Computed values

LDA predicts that CaMgAg₃AuIn₂ in R3m, rhombohedral (R3m chemical order, 17% hetero-pairs) has an electronic DOS in a window of about ±0.4 eV centered on the Fermi energy of 0.321 states/eV per atom. r2SCAN+D3(BJ) predicts that Hf₄Se₅S₃ in Pm, monoclinic (Pm chemical order, 46% hetero-pairs) has a ΔE relative to the Pm ordered structure (54% unlike pairs) of -0.950 meV per atom. HSE06 gives La₄SbTe₃ in Cmmm, orthorhombic (at the lattice parameters of La₄AsTe₃) an electronic DOS in a window of about ±0.2 eV centered on the Fermi energy of 0.431 states/eV per atom. PBEsol+SOC gives FeSe in P6₃/mmc, hexagonal (remark: not the ground state) an electronic DOS in a window of about ±0.2 eV centered on the Fermi energy of 1.242 states/eV per atom, a maximum site-projected spin moment of 2.315 μ_B and a largest absolute orbital contribution to an atom's magnetic moment of 0.085 μ_B. evGW0@r2SCAN predicts that a nanosheet of Pb₂SeTe has a calculated minimum vertical band gap of 1.883 eV. PBEsol predicts that CaOsFeP₂ in I4̄m2, tetragonal has a density ρ of 7.711 g/cm^3, a mean nearest-neighbour distance of 2.434 Å, a unit cell dimension a of 3.938 Å, a cell length c of 9.669 Å and an average of the 4 shortest interatomic distances from the Os site of 2.277 Å. r²SCAN gives Sr₂MgHg₃ in Cm, monoclinic a ΔEf of -0.47 eV per atom. MACE-MPA-0 (machine-learned potential) gives Nb₅CrMn₆ in Immm, orthorhombic (remark: without LO-TO splitting) a highest optical phonon frequency at Γ of 263 cm^-1. LDA predicts that Ag₆CdAl in P4/mmm, tetragonal has an atomic volume of 16.2 Å3/atom. PET-OMat-S (machine-learned potential) predicts that In₃Al₂P₂N₂As in Pm, monoclinic has an atomic volume of 20.0 Å3/atom. r²SCAN gives AgW₃ in Fm3̄m, cubic an electronic DOS in a window of about ±0.2 eV centered on the Fermi energy of 1.150 states/eV per atom. SOGGA11 predicts that Mg₇Sn in Fm3̄m, cubic (+3% (001) biaxial strain) has an atomic volume of 25.0 Å3/atom. HSE06+D3 gives C₈H₁₀N₁₄O₄ in P1̄, triclinic (+1% (001) biaxial strain) a calculated electronic band gap of 3.19 eV. LDA gives Sr₈CuN₄ in R3̄m, rhombohedral a calculated electronic band gap of 0.00 eV. PBEsol gives Dy₃Li₃Si₂Ge in P6̄2m, hexagonal a density ρ of 5.983 g/cm^3, a mean nearest-neighbour distance of 2.777 Å, a unit cell dimension a of 6.940 Å, a cell length c of 4.239 Å and an average of the 12 shortest interatomic distances from the Li site of 3.008 Å. HSE06 gives Cu2ZnGeS4 in Ama2 (-1% biaxial strain in the (001) plane) a calculated minimum vertical band gap of 1.688 eV, a median of the optical transition energies of 6.876 eV, a ΔE vs. the undeformed cell of 1.338 meV per atom and an average in-plane stress (tensile positive) of -1.069 GPa. Experiment gives unstrained Cu2ZnGeS4 (Pmn21) a smallest direct gap of 2.38 eV (300 K, electrolyte electroreflectance). M05-2X predicts that ZnP₂ in Pna2₁, orthorhombic has a calculated electronic band gap of 4.19 eV. Measurements on ZnP2 (P41212) find a band gap of 2.14 eV (300 K, indirect absorption edge). r²SCAN gives K₂TaNbO₆ in Cm, monoclinic (ε_[001] = -1%, uniaxial) a frequency of the lowest Γ-point optical mode (negative values denote imaginary frequencies) of 94.28 cm^-1, a ⟨ε∞⟩ of 4.856 and a zero-frequency electronic refractive index (directional average) of 2.204. In the lab, KTa0.5Nb0.5O3 (alloy) shows a refractive index of 2.275 (film, at 488 nm). HSE06 predicts that Sc3Au4 in I4/mmm has an atomic volume of 19.5 Å3/atom. LDA predicts that Co₃Ti₂S₂ in R3̄m, rhombohedral (at the lattice parameters of Co₃Sn₂S₂) has an electronic DOS in a window of about ±0.2 eV centered on the Fermi energy of 0.916 states/eV per atom, a spin polarization P close to the Fermi level of 18.04 % and a maximum site-projected spin moment of 0.337 μ_B. HSE06 gives RbMnSb in P4/nmm, tetragonal a calculated minimum vertical band gap of 1.657 eV and a maximum site-projected spin moment of 4.344 μ_B. Experiment gives it an ordered moment of 4.22 μB (powder, for Mn, 9.9 K, neutron diffraction). r²SCAN gives Al₆N₃As₂Sb in Cm, monoclinic an electronic DOS in a window of about ±0.4 eV centered on the Fermi energy of 0.115 states/eV per atom. PET-MAD-S 1.6 (machine-learned potential) predicts that Pb7SnSe8 in Fm-3m (+0.5% biaxial strain in the (001) plane) has a ΔE vs. the undeformed cell of 0.593 meV per atom and an average in-plane stress (tensile positive) of 0.617 GPa. r²SCAN gives BaZnAsF in P4/nmm an atomic volume of 21.4 Å3/atom. PBEsol predicts that RuPt₂Ni₂Al₅ in P4mm, tetragonal has a calculated electronic band gap of 0.00 eV. r²SCAN predicts that HfTiGe in P4/nmm (+3% biaxial strain in the (110) plane) has a unit cell dimension a of 3.820 Å, a cell length c of 7.563 Å, a density ρ of 9.007 g/cm^3, a mean nearest-neighbour distance of 2.708 Å, a minimum first-shell distance around Hf of 2.742 Å and a distance from hafnium to the furthest atom in its first coordination sphere of 2.864 Å. r2SCAN+rVV10 predicts that IrZrTe₄ in P2/m, monoclinic has a ΔEf of -0.58 eV per atom. LDA gives PtTa₂S₂Se₄ in P3m1, trigonal an electronic DOS in a window of about ±0.2 eV centered on the Fermi energy of 0.719 states/eV per atom. r²SCAN predicts that KPdF₆ in R3̄m, rhombohedral (uniaxially strained by -3.6% along [11̄00], zero transverse strain) has an electronic DOS in a window of about ±0.2 eV centered on the Fermi energy of 1.002 states/eV per atom, a ΔE vs. the undeformed cell of 4.821 meV per atom and a stress along the uniaxial loading direction (positive for tension) of -2.633 GPa. EAM (force field) gives NiAg4Al5 in P3m1 (-2% biaxial strain in the (0001) plane) (remark: doubtful: it relaxed to a cell whose proportions differ from the given one's by over 8%) an atomic volume of 16.0 Å3/atom. PET-OMat-S (machine-learned potential) predicts that Zr6GaP2 in P-62m (+3% biaxial strain in the (0001) plane, other dimensions held) has a ΔE vs. the undeformed cell of 30.01 meV per atom and an average in-plane stress (tensile positive) of 7.791 GPa. r²SCAN predicts that GaAl₄P₅ in I4̄m2, tetragonal has a reciprocal of the direction-averaged inverse hole effective mass of 0.340 m_0, a G_Hill of 53.13 GPa, an E_Hill of 133.3 GPa, an elastic tensor component C11 of 171.4 GPa and an elastic tensor component C12 of 34.01 GPa.